First-principles data

We ran PBEsol+U on Ni6MnO8 (R-3m) and found that its largest spin moment on one atom is 3.144 μB.
We ran PBE on Hg4CI4 (I4/mmm) (remark: doubtful: it includes the strain energy of another functional's geometry) and found that its formation energy is 0.45 eV/atom.
When Ba2YTi3O8 (P4/mmm) is calculated with PBE, the volume is 13.1 Å³/atom.
When Ca2InGe (Fmmm) (at the lattice parameters of Ca2CdGe) is calculated with PBE, the mean distance to the nearest neighbour is 3.127 Å and the mean distance from the In site to its 10 nearest neighbours is 3.214 Å.
When Ag2Cu3Al3 (C2/m) is calculated with vdW-DF-cx, the density of states within about 0.2 eV of the Fermi level is 0.223 states/eV per atom.
When tetragonal silver gallium disulfide (biaxial ε∥ = +2%, (001) plane) is calculated with PBE (remark: without LO-TO splitting), the highest zone-center phonon is 342 cm-1. Measurements on unstrained AgGaS2 (I-42d) find a highest zone-centre phonon of 368 cm⁻¹ (a transverse E mode).
We ran LDA on Sr2BiTaO6 (I4/m) (at the lattice parameters of Ca2BiTaO6) and found that its mean distance to the nearest neighbour is 2.089 Å and its mean distance from the Sr site to its 4 nearest neighbours is 2.500 Å.
When sillimanite (Al2SiO5) (Pnma) (biaxial ε∥ = -0.8%, (100) plane) is calculated with PBEsol, the hole mass (harmonic mean over directions) is 2.482 m_e, the energy relative to the unstrained cell is 1.420 meV/atom and the mean in-plane stress, positive in tension is -2.528 GPa.
We ran PBEsol on Y2BiO2 (I4/mmm) (+1.5% biaxial (001) strain at constant perpendicular cell length) and found that its energy relative to the unstrained cell is 5.737 meV/atom and its mean in-plane stress, positive in tension is 3.006 GPa.
When ditantalum pentoxide (Pmmn) ([010] axis strained uniaxially by +1.5%) is calculated with PBEsol, the theoretical band gap is 2.16 eV. Experiment gives unstrained Ta2O5 (phase not stated) a band gap of 3.85 eV (crystalline).
We ran PBE+U on Co3InAlO6 (Cm) and found that its formation energy is -1.94 eV/atom.
We ran PBE on TiSi2O6 (C2) and found that its volume is 15.1 Å³/atom.
When germanium-IV is calculated with PET-OMat-S (machine-learned potential), the shear modulus (Hill average) is 33.55 GPa, the Young's modulus (Hill average) is 83.25 GPa, the energy relative to the Cmcm structure is 41.40 meV/atom, the Poisson's ratio (Hill average) is 0.241, the Vickers hardness (empirical estimate) is 5.066 GPa and the longitudinal speed of sound in a polycrystal is 4.214 km/s. Experiment gives Ge (Fd-3m) a shear modulus of 54.8 GPa, a Young's modulus of 138 GPa, a Vickers hardness of 7.5 GPa (single crystal, 300 K) and a longitudinal speed of sound of 5.41 km/s. Experiment gives Ge (cubic, Fd-3m) a Poisson's ratio of 0.278.
When hexagonal diamond elemental tin (P63/mmc) is calculated with PBE, the elastic constant C44 is 17.75 GPa.
We ran HSE06@PBE on zinc monoxide and found that its theoretical band gap is 2.57 eV. As measured, it has a band gap of 3.2 eV (300 K).
When a sheet of SnSSe (+6% biaxial strain in its plane) is calculated with PBE (remark: doubtful), the ionization potential is 6.48 eV.